With GGA-PBE, we obtain for monoclinic HfZr$_{3}$O$_{8}$ (C2/m) (remark: doubtful) an electron effective mass of 0.82 mₑ.

With GGA-PBE, we obtain for monoclinic Na$_{3}$In$_{2}$Cl$_{5}$ (C2/m) (on the lattice of Na3Ag2Cl5) (remark: doubtful) an electron effective mass of 0.66 mₑ.

With r2SCAN meta-GGA, we obtain for Na₄SeSO₈ (F222) an electron effective mass of 0.64 mₑ.

Calculations on rhombohedral indium fluoride (InF$_{3}$) (R$\bar{3}$c) with r2SCAN meta-GGA yield an electron effective mass of 0.50 mₑ.

With GGA-PBEsol, we obtain for orthorhombic Tl$_{2}$Ag$_{2}$SnS$_{4}$ (Ibam) an electron effective mass of 0.32 mₑ.

With WC, we obtain for vacancy-ordered double perovskite cesium hexachloroplatinate an electron effective mass of 0.88 mₑ.

Calculations on monoclinic In$_{4}$AlPAs$_{4}$ (Cm) (-3% biaxial strain in the (010) plane) with GGA-PBEsol (remark: doubtful: the gap is so narrow that the bands may be inverted) yield an electron effective mass of 0.03 mₑ.

With GGA-PBEsol, we obtain for rhombohedral SnSi$_{13}$ (R3) an electron effective mass of 0.26 mₑ.

Calculations on CaFe2O4 (I41/amd) with MS2 yield an electron effective mass of 2.43 mₑ.

With GGA-PBEsol, we obtain for orthorhombic SnGe$_{3}$O$_{8}$ (Immm) (-1.2% uniaxial strain along [010]) an electron effective mass of 0.21 mₑ.

Calculations on tetragonal SnWO$_{5}$ (I4mm) with GGA-PBEsol (remark: doubtful) yield an electron effective mass of 1.08 mₑ.

Calculations on hexagonal KMnI$_{3}$ (P6$_{3}$/mmc) with GGA-PBE yield an electron effective mass of 1.37 mₑ.

With RPBE+U, we obtain for BaSrTi2O6 (P4/mmm) an electron effective mass of 0.63 mₑ.

With GGA-PBE, we obtain for WZ indium phosphide an electron effective mass of 0.04 mₑ. Experimentally, InP (P63mc) has an electron mass of 0.078 m_e (nanostructure, along c, magneto-photoluminescence up to 29 T).

With GGA-PBE, we obtain for Ba2Hf2O5S (I4/mmm) (-2.25% uniaxial strain along [110], other dimensions held) an electron effective mass of 0.42 mₑ.

Calculations on In4GaAlAs6 (P3m1) with SCAN (remark: doubtful: the gap is so narrow that the bands may be inverted) yield an electron effective mass of 0.03 mₑ.

With r2SCAN meta-GGA, we obtain for orthorhombic TiMnO$_{4}$ (Pmn2$_{1}$) (remark: not the ground state) an electron effective mass of 2.54 mₑ.

Calculations on tetragonal scandium tantalate (ScTaO$_{4}$) (P$\bar{4}$m2) with r2SCAN meta-GGA (remark: doubtful) yield an electron effective mass of 0.74 mₑ.

Calculations on tetragonal Ba$_{2}$SrHf$_{3}$O$_{9}$ (P4/mmm) with GGA-PBE yield an electron effective mass of 0.49 mₑ.

Calculations on rhombohedral AuScF$_{4}$ (R$\bar{3}$m) with revPBE yield an electron effective mass of 0.74 mₑ.

With GGA-PBEsol, we obtain for tetragonal TaSbV$_{2}$O$_{10}$ (P4) an electron effective mass of 1.16 mₑ.

With GGA-PBE, we obtain for tetragonal silver indium molybdate (AgInMo$_{2}$O$_{8}$) (I$\bar{4}$) (at 20 GPa) an electron effective mass of 0.80 mₑ.

Calculations on monoclinic In$_{4}$Ga$_{4}$P$_{5}$As$_{3}$ (Cm) with PBE+D3(BJ) yield an electron effective mass of 0.05 mₑ.

With GGA-PBE, we obtain for GeSiO4 (P21) (+0.75% shear strain between [001] and [010]) an electron effective mass of 0.59 mₑ.

Calculations on trigonal InGa$_{7}$Se$_{8}$ (P3m1) (+1.2% shear strain between [1-100] and [0001]) with RPBE+D3 yield an electron effective mass of 0.13 mₑ.

With GGA-PBE, we obtain for LuGa2AlO6 (R3) (on the lattice of ScGa2AlO6) an electron effective mass of 0.32 mₑ.

Calculations on cubic Pb$_{2}$SnTiO$_{6}$ (Fm$\bar{3}$m) (-2.25% biaxial strain in the (001) plane) with GGA-PBEsol yield an electron effective mass of 0.26 mₑ.

With rev-vdW-DF2, we obtain for orthorhombic WMo$_{3}$Te$_{8}$ (Imm2) (+2.4% uniaxial strain along [010], other dimensions held) (remark: doubtful) an electron effective mass of 0.49 mₑ.

Calculations on orthorhombic Pb$_{3}$TiZr$_{2}$O$_{9}$ (Cmmm) (at 6 GPa) with DFT-LDA (remark: doubtful) yield an electron effective mass of 0.34 mₑ.

Calculations on monoclinic InAlN$_{2}$ (Cm) with GGA-PBEsol yield an electron effective mass of 0.17 mₑ.

With GGA-PBE, we obtain for cubic ZrO2 (Fm-3m) (at 3 GPa) an electron effective mass of 0.81 mₑ.

With GLLB-SC, we obtain for SnPbO3 (Amm2) (-3.6% biaxial strain in the (001) plane) an electron effective mass of 0.34 mₑ.